Computed values

formula	space group	case	functional	remark	result	experiment
Lu4NbV3Si4	I-42m	-	DFT-r2SCAN	doubtful: two programs disagree under PBEsol	density of states within about 0.4 eV of the Fermi level 0.557 states/eV per atom	-
MgRuCuSn	F-43m	-	HSE03	-	density of states within about 0.2 eV of the Fermi level 0.425 states/eV per atom; mean Fermi velocity 7.137 10⁵ m/s; shear modulus (Hill average) 36.90 GPa; Young's modulus (Hill average) 101.1 GPa; elastic constant C11 142.9 GPa; elastic constant C12 123.3 GPa	-
Cd3Se2Te	P3m1	+1.5% biaxial strain in the (0001) plane	WC	-	volume 31 Å³ per atom	-
Ba2FeWO6 double perovskite	Fm-3m	-	DFT-PBEsol	-	lowest optical phonon at the zone centre (negative if imaginary) 118.5 cm⁻¹	-
Sr2AuSb	P4/mmm	-	vdW-DF3-opt2	without LO-TO splitting	highest zone-center phonon 147 cm⁻¹	-
MgIn2Se2S2	P1	-	DFT-PBEsol	-	volume 26 Å³ per atom	-
HfTiCu4In2	P4/mmm	-	DFT-HSE06	-	density of states within about 0.2 eV of the Fermi level 0.355 states/eV per atom; shear modulus (Hill average) 62.02 GPa; Young's modulus (Hill average) 159.8 GPa; elastic constant C11 226.9 GPa; elastic constant C12 51.71 GPa; elastic constant C13 102.8 GPa	-
Ca2InPN4	Pmn21	-	r2SCAN+D4	-	electron effective mass 0.28 electron masses	-
SrNb2S6	C2/m	-	DFT-r2SCAN	-	electron effective mass 0.98 electron masses	-
Cu2AgZn	Pm	-	DFT-PBEsol	-	mean distance from the Cu site to its 13 nearest neighbours 2.734 Å	-
YAgO2	P63/mmc	at 4 GPa	DFT-r2SCAN	-	lattice constant a 3.456 Å; lattice constant c 12.34 Å; density 5.953 g/cm³; mean distance to the nearest neighbour 2.092 Å; shortest distance from Y to its first shell of neighbours 2.253 Å; longest distance from Y to its first shell of neighbours 2.253 Å	-
C2H3AgClN	P21/m	at 1.5 GPa	DD-RSH-CAM	-	calculated smallest direct gap 5.913 eV	-
orthorhombic ruthenium diboride	-	-1% biaxial strain in the (100) plane	MACE-MPA-0 (machine-learned potential)	-	lowest optical phonon at the zone centre (negative if imaginary) 158.3 cm⁻¹	-
Zr3TiBi2As2	P3m1	-	DFT (LDA)	-	volume 21 Å³ per atom	-
Hg2Zn3S2Te3	R3m	-	DFT-HSE06	-	calculated band gap 0.2 eV	-
FeRh2In	P4/mmm	-1.5% uniaxial strain along [100]	N12	-	density of states within about 0.2 eV of the Fermi level 0.892 states/eV per atom; mean Fermi velocity 2.214 10⁵ m/s; spin polarisation near the Fermi level -73.67 %; largest spin moment on one atom 3.025 μB; energy relative to the unstrained cell 0.513 meV/atom; uniaxial stress, positive in tension -0.721 GPa	-
HfS3 (hafnium trisulfide)	P21/m	-4.5% uniaxial strain along [010]	optB88-vdW	-	energy relative to the unstrained cell 21.82 meV/atom; uniaxial stress, positive in tension -7.750 GPa	-
PtNi3Ge2Si2	Amm2	-	DFT-PBEsol	-	volume 13 Å³ per atom	-
CsKAsH	P3m1	on the lattice of CsKPH	DFT-HSE06	without LO-TO splitting	highest zone-center phonon 1969 cm⁻¹	-
AgRhO2	P63/mmc	-	PBEsol+U	-	calculated band gap 0.4 eV	AgRhO2 (R-3m): band gap = 1.7 eV (powder, diffuse reflectance)
BaCd2	P6/mmm	-	MS-B86bl	doubtful: it relaxed to a cell whose proportions differ from the given one's by over 8%	density of states within about 0.2 eV of the Fermi level 0.880 states/eV per atom; mean Fermi velocity 4.621 10⁵ m/s	-
MgGePAs	I212121	-	DFT-r2SCAN	-	static dielectric constant 11	-
CaCdSn2P4	I-4	-	DFT-r2SCAN	-	electron effective mass 0.14 electron masses	-
SnPbAuI7	P1	-	DFT-r2SCAN	-	lowest optical phonon at the zone centre (negative if imaginary) 18.83 cm⁻¹	-
CoNiGe4	R-3m	at 7.5 GPa	DFT-r2SCAN	-	lattice constant a 3.912 Å; lattice constant c 19.19 Å; density 7.993 g/cm³; mean distance to the nearest neighbour 2.381 Å; shortest distance from Co to its first shell of neighbours 2.369 Å; longest distance from Co to its first shell of neighbours 2.387 Å	-
In2GaAlP3Sb	Cm	+2% biaxial strain in the (001) plane	LC-ωPBE	-	lowest optical phonon at the zone centre (negative if imaginary) 73.38 cm⁻¹	-
MgZr2In	Cmmm	-	DFT-HSE06	-	calculated band gap 0.0 eV	-
Ni5PtB6	Cm	-	PET-OMat-S (machine-learned potential)	-	formation energy -0.1 eV per atom	-
MgPtO3	R3c	-	TASK	-	electron effective mass 1.75 electron masses	-
BeCN2	I-4m2	-	r2SCAN+D3(BJ)	doubtful	hole mass (harmonic mean over directions) 0.758 m_e	-
cubic perovskite potassium tantalate	-	-0.75% biaxial strain in the (110) plane	PET-MAD-S 1.6 (machine-learned potential)	-	volume 13 Å³ per atom	unstrained KTaO3 (Pm-3m): volume = 12.69 Å³/atom (298 K, diffraction)
Sr2PbO4-type cadmium stannate	-	-	DFT-r2SCAN	without LO-TO splitting	highest zone-center phonon 611 cm⁻¹	-